DFT results

## BaSr2IrO5 [Immm]
r²SCAN results
pressure derivative of the band gap: -3.9 meV/GPa
calculated ∂Eg/∂(ln V): 0.47 eV
calculated derivative of the smallest direct gap with respect to ln V: 0.44 eV
d ln μ/d ln V of the magnetic moment μ: 1.38
modulus of hydrostatic compression: 122 GPa

## Ag2CuMnO4 [P2/m]
r²SCAN+U results
pressure derivative of the band gap: -7.4 meV/GPa
calculated ∂Eg/∂(ln V): 0.93 eV
calculated derivative of the smallest direct gap with respect to ln V: -0.22 eV
d ln μ/d ln V of the magnetic moment μ: 0.55
modulus of hydrostatic compression: 125 GPa

## BiCu2O4 [I41/a]
r²SCAN results
pressure derivative of the band gap: -11.5 meV/GPa
calculated ∂Eg/∂(ln V): 1.75 eV
calculated derivative of the smallest direct gap with respect to ln V: 1.72 eV
d ln μ/d ln V of the magnetic moment μ: 0.01
modulus of hydrostatic compression: 152 GPa

## Mg2GeS4 [I-42m]
r²SCAN results
pressure derivative of the band gap: 9.0 meV/GPa
calculated ∂Eg/∂(ln V): -0.33 eV
calculated derivative of the smallest direct gap with respect to ln V: -1.82 eV
modulus of hydrostatic compression: 36.2 GPa

## Mn3Fe2Ti(PO4)6 [P1]
r²SCAN+U results
pressure derivative of the band gap: 0.6 meV/GPa
calculated ∂Eg/∂(ln V): -0.08 eV
d ln μ/d ln V of the magnetic moment μ: 0.18
modulus of hydrostatic compression: 131 GPa

## Cu3B2P2O9(HPO4)(OH)2 [Cc]
r²SCAN results
pressure derivative of the band gap: -4.1 meV/GPa
calculated ∂Eg/∂(ln V): 0.41 eV
d ln μ/d ln V of the magnetic moment μ: 0.00
modulus of hydrostatic compression: 99.4 GPa

## ordered Bi2Te2.5S0.5 [Cm]
r²SCAN+rVV10 results
pressure derivative of the band gap: -145 meV/GPa
calculated ∂Eg/∂(ln V): 3.87 eV
calculated derivative of the smallest direct gap with respect to ln V: 3.87 eV
modulus of hydrostatic compression: 26.6 GPa

## Na2Hf(OH)6 [R-3]
r²SCAN+rVV10 results
pressure derivative of the band gap: 119 meV/GPa
calculated ∂Eg/∂(ln V): -4.39 eV
calculated derivative of the smallest direct gap with respect to ln V: -3.82 eV
modulus of hydrostatic compression: 36.8 GPa

## Na2PbI4 [Cmmm]
r²SCAN+rVV10 results
pressure derivative of the band gap: -36.8 meV/GPa
calculated ∂Eg/∂(ln V): 0.53 eV
calculated derivative of the smallest direct gap with respect to ln V: 0.82 eV
modulus of hydrostatic compression: 14.5 GPa

## BaMo2F8 [Immm]
r²SCAN+U results
pressure derivative of the band gap: 20.2 meV/GPa
calculated ∂Eg/∂(ln V): -1.01 eV
calculated derivative of the smallest direct gap with respect to ln V: -1.01 eV
d ln μ/d ln V of the magnetic moment μ: 0.04
modulus of hydrostatic compression: 50.0 GPa

## Tl2TiGe3O9 [P63/m]
r²SCAN results
pressure derivative of the band gap: -27.7 meV/GPa
calculated ∂Eg/∂(ln V): 2.02 eV
calculated derivative of the smallest direct gap with respect to ln V: 2.02 eV
modulus of hydrostatic compression: 73.1 GPa

## AlPSe4 [P-42c]
r²SCAN+rVV10 results
pressure derivative of the band gap: -186 meV/GPa
calculated ∂Eg/∂(ln V): 3.21 eV
calculated derivative of the smallest direct gap with respect to ln V: 4.97 eV
modulus of hydrostatic compression: 17.2 GPa

## (NH4)2VF5 [Pnma]
r²SCAN+U+rVV10 results
pressure derivative of the band gap: -1.1 meV/GPa
calculated ∂Eg/∂(ln V): 0.05 eV
calculated derivative of the smallest direct gap with respect to ln V: -0.02 eV
d ln μ/d ln V of the magnetic moment μ: 0.03
modulus of hydrostatic compression: 42.4 GPa

## Ca4GeSe5 [I4]
r²SCAN+rVV10 results
pressure derivative of the band gap: -81.2 meV/GPa
calculated ∂Eg/∂(ln V): 4.16 eV
calculated derivative of the smallest direct gap with respect to ln V: 4.09 eV
modulus of hydrostatic compression: 51.3 GPa

## ordered GeTe0.25Se0.75 [R3m]
r²SCAN+rVV10 results
pressure derivative of the band gap: -32.0 meV/GPa
calculated ∂Eg/∂(ln V): 1.01 eV
calculated derivative of the smallest direct gap with respect to ln V: 1.03 eV
modulus of hydrostatic compression: 31.6 GPa
measured: GeTe0.25Se0.75 (alloy, P63mc): bulk modulus = 20 GPa (synchrotron powder XRD in a diamond anvil cell)

## O3-sodium cobalt oxide
r²SCAN+U results
pressure derivative of the band gap: 9.8 meV/GPa
calculated ∂Eg/∂(ln V): -1.53 eV
calculated derivative of the smallest direct gap with respect to ln V: -1.23 eV
modulus of hydrostatic compression: 156 GPa